We ran PW91 on LuScMn2O6 (space group P-3m1) and found that its net magnetization is 0.77 μB per atom.

When Mn3AlC (space group Pm-3m) (at 10 GPa) is calculated with LDA, the net magnetization is 0.64 μB per atom. Measurements on Mn3AlC (Pm-3m) find a net moment of 0.72 μB/atom (extrapolated to 0 K, from the saturation magnetisation, on an induction-melted alloy).